Calculated properties

## intermetallic MoRh2Co (Amm2, no. 38)
MACE-MPA-0 (machine-learned potential) results
cell volume per atom: 13.6 Å³ per atom

## Mg3WRh4 (I4/mmm)
MACE-MPA-0 (machine-learned potential) results
single-crystal elastic constant C44: 82.23 GPa
Poisson's ratio (Hill): 0.308
longitudinal wave velocity of the polycrystalline aggregate: 4.968 km/s
S-wave velocity of the polycrystalline material: 2.618 km/s
Θ_D (elastic): 354.3 K

## 1T-SnSe2 (P-3m1, no. 164), Co replacing Sn, on 1 of 9 sublattice sites
r2SCAN0 results
maximum site-projected spin moment: 0.527 μ_B

## intermetallic ScZrInGa (P4mm, no. 99), (110) surface plane, 8.7 Å thick layer
DFT (r2SCAN) results
surface energy: 1.20 J m-2

## intermetallic LaRuIn4 (Pmma, no. 51), (001) surface plane, 22.2 Å thick layer
hybrid DFT (HSE06) results
calculated energy gap: 0.00 eV

## NiAu5In4 (C2/m), (010) surface, 8.0 Å film
DFT (r2SCAN) results
density of states N(E) averaged over approximately E_F ± 0.2 eV: 0.366 states/eV per atom

## S2 Se1 Te1 Zn4 (I-4, no. 82), Sb replacing Se, on 1 of 5 sublattice sites
DFT (r2SCAN) results
net magnetic moment of the simulation cell (spin only): 1 μ_B
maximum site-projected spin moment: 0.244 μ_B

## intermetallic Rh3Cu (R-3m, no. 166), (10-10) surface plane, 7.7 Å thick layer
BEEF-vdW results
remark: doubtful: it includes the strain energy of another functional's geometry
surface energy: 2.16 J m-2

## Cu2 S2 Se1 Si1 (Imm2, no. 44), (010) surface plane, 11.0 Å thick layer
DFT-PBEsol results
surface energy: 0.37 J m-2

## Ge1 N2 Ti3 (P63/mmc, no. 194), neutral Ge vacancy, 48-atom simulation cell
SG4 results
density of states N(E) averaged over approximately E_F ± 0.4 eV: 0.506 states/eV per atom

## magnesium bismuth oxide (MgBi2O6) (P42/mnm, no. 136)
hybrid DFT (HSE06) results
calculated largest gap near E_F: 1.028 eV
calculated energy of the lowest unoccupied state relative to the highest occupied state: 1.028 eV
lab value: band gap 1.66 eV (trirutile, powder, UV-Vis diffuse reflectance)

## lanthanum niobium oxide (La6NbO12) (R-3, no. 148), Sr replacing La, on 1 of 12 sublattice sites
DFT (r2SCAN) results
a-axis lattice constant: 10.33 Å
c-axis length: 9.927 Å
mean dopant–neighbour distance over the 7 closest atoms: 2.563 Å
per-atom volume change ΔV/V_0: 0.206 %

## O1 Sr1 Te1 Zn1 (Cmc21, no. 36), (100) surface plane, 6.4 Å thick layer
HISS results
IP: 5.61 eV

## strontium gold nitride (Sr2AuN) (R3m, no. 160), (11-20) surface plane, 7.6 Å thick layer
DFT (r2SCAN) results
surface energy: 0.69 J m-2

## gadolinium titanium oxide (Gd2Ti2O7) (Fd-3m, no. 227), Sc replacing Ti, on 1 of 8 sublattice sites
DFT-PBEsol results
a-axis lattice constant: 10.16 Å
mean dopant–neighbour distance over the 6 closest atoms: 2.077 Å
per-atom volume change ΔV/V_0: 0.953 %

## Ba1 Ga1 Ge1 H1 (P3m1, no. 156), (11-20) surface plane, 6.5 Å thick layer
r2SCAN+D3(BJ) results
IP: 3.68 eV

## zirconium manganese antimonide (Zr5MnSb3) (P63/mcm, no. 193), W replacing Zr (8-fold site), on 1 of 20 sublattice sites
optB88-vdW results
remark: doubtful: it includes the strain energy of another functional's geometry
substitutional energy: 2.46 eV

## MoPt (P4/mmm), (101) surface, 4.5 Å film
DFT-PBEsol results
electron work function: 5.13 eV

## niobium tungsten titanium carbide (Nb2WTiC4) (R3m, no. 160), neutral C vacancy (next to 6 Nb), relative to the pure elements, supercell of 32 atoms
r2SCAN+SOC results
remark: doubtful: it includes the strain energy of another functional's geometry
ΔE_f: 0.45 eV

## intermetallic La2PtAl (R3m, no. 160), Ga replacing Al, on 1 of 8 sublattice sites
DFT (r2SCAN) results
a-axis lattice constant: 4.576 Å
c-axis length: 16.90 Å
mean dopant–neighbour distance over the 3 closest atoms: 2.716 Å
per-atom volume change ΔV/V_0: 0.244 %

## cobalt gallium germanide (Co2GaGe2) (P-3m1, no. 164), (0001) surface plane, 18.9 Å thick layer
rMS-RPBEl results
electron work function: 4.61 eV

## potassium sodium phosphide (KNa2P) (Fm-3m, no. 225), (110) surface plane, 7.6 Å thick layer
hybrid DFT (HSE06) results
surface energy: 0.45 J m-2

## silver aluminum indium selenide (Ag4Al3InSe8) (C2, no. 5)
DFT-PBEsol results
heat of formation: -0.52 eV atom⁻¹

## Hf3N2O3 (Cmc21)
DD-r2SCANH results
calculated largest gap near E_F: 5.216 eV
calculated energy of the lowest unoccupied state relative to the highest occupied state: 5.216 eV

## Cl1 Hf4 Pd4 Te15 (P3m1, no. 156)
rVV10 results
density of states N(E) averaged over approximately E_F ± 0.4 eV: 0.445 states/eV per atom

## lanthanum platinum arsenide (LaPtAs) (I41md, no. 109), (110) surface plane, 8.9 Å thick layer
DFT (r2SCAN) results
surface energy: 0.99 J m-2

## Ga2SeS (Pm), sheet, 1 layer
TASK results
remark: doubtful
CBM effective mass: 0.62 m0

## intermetallic CuZn3Ga (Cmcm, no. 63), (110) surface plane, 8.1 Å thick layer
hybrid DFT (HSE06) results
density of states N(E) averaged over approximately E_F ± 0.2 eV: 0.259 states/eV per atom

## intermetallic Y2Pd2Al (P4/mbm, no. 127), (100) surface plane, 11.1 Å thick layer
optB88-vdW results
remark: doubtful: it includes the strain energy of another functional's geometry
surface energy: 1.50 J m-2

## magnesium cadmium oxide (MgCd2O3) (Cmc21, no. 36)
DFT (r2SCAN) results
cell volume per atom: 14.6 Å³ per atom

## intermetallic MgAuAg3 (Cmcm, no. 63), (001) surface plane, 8.1 Å thick layer
DFT-PBEsol results
calculated energy gap: 0.00 eV

## intermetallic SrCaAg (C2/m, no. 12), (001) surface plane, 7.2 Å thick layer
DFT (r2SCAN) results
electron work function: 2.78 eV